Compound  Symmetry  System  experimental value  Method  Result
BaSrZr2S6 (barium strontium zirconium sulfide)  P-6m2  -  -  PBE  atomic volume 25.3 Å^3/atom
hcp Ag  P63/mmc  (11-20) plane strained biaxially by +1.5%  unstrained Ag (P63/mmc): volume = 17.81 Å³/atom (diffraction)  r²SCAN  atomic volume 17.6 Å^3/atom
wurtzite GaSb  -  (10-10) plane strained biaxially by -3%  -  PBE+D3(BJ)  atomic volume 27.6 Å^3/atom
Na6AsPSe8  P-4  (001) plane strained biaxially by +0.75%  -  HSE06@PBE  computed E_gap 1.52 eV